Computed values

Task: estimate the PBEsol result for tetragonal PbTiO3 (P4mm).
Answer: static relative permittivity 78.6
Experimentally, PbTiO3 (P4mm) has a static permittivity of 190 (perovskite, practical ceramic, possibly modified).

Q: What does PBE give for MgZnIn4O8 (F-43m)?
A: The static relative permittivity is 10.7.

Q: What does PBEsol give for InGaCdO4 (R3m) (at the lattice parameters of InGaZnO4) (remark: doubtful)?
A: The static relative permittivity is 10.3.

Q: What does PBE give for Al2NP (P-4m2)?
A: The static relative permittivity is 12.0.

Task: estimate the PBEsol result for MgAlSe2I (P2/m) (shear strain of +3.6% between the [001] and [010] directions).
Answer: static relative permittivity 15.9

Task: estimate the PBEsol result for InVO4 (I41/amd) (at the lattice parameters of LuVO4).
Answer: static relative permittivity 17.5

Q: What does PBEsol give for tetragonal HfO2?
A: The static relative permittivity is 61.4.
Experimentally, HfO2 (phase not stated) has a static permittivity of 25 (bulk value).

Task: estimate the r2SCAN result for cubic perovskite KZnF3.
Answer: static relative permittivity 8.3
When it is measured, the static permittivity is 8.6 (single crystal, infrared reflectivity at room temperature).

Q: What does PBEsol give for half-Heusler TiPtSn (biaxially strained by +1.5% in the (001) plane)?
A: The static relative permittivity is 25.9.

Q: What does PBEsol give for IrSbSe (Pca21) (on the lattice of IrSbS) (remark: doubtful)?
A: The static relative permittivity is 22.1.

Task: estimate the PBE result for LaYS3 (P3m1) (+1.2% axial strain in the [0001] direction) (remark: doubtful).
Answer: static relative permittivity 21.3

Task: estimate the PBE result for defect chalcopyrite CdIn2Te4 (remark: doubtful).
Answer: static relative permittivity 13.2

Q: What does PBE give for NaNO3 (R32) (shear strain of +6.75% between the [1-100] and [0001] directions)?
A: The static relative permittivity is 7.0.
Experimentally, unstrained NaNO3 (R-3c) has a static permittivity of 6.85 (at 166 kHz).

Q: What does r2SCAN give for CdZnS2 (P3m1)?
A: The static relative permittivity is 9.0.

Q: What does PBEsol give for Hf3N4 (I-43d)?
A: The static relative permittivity is 13.8.
Experiment gives Hf3N4 (amorphous) a static permittivity of 30 (film, grown by atomic layer deposition).

Task: estimate the LDA result for HfGeO4 (Cmmm) ((001)-plane biaxial strain: +2%, cell clamped out of plane).
Answer: static relative permittivity 21.8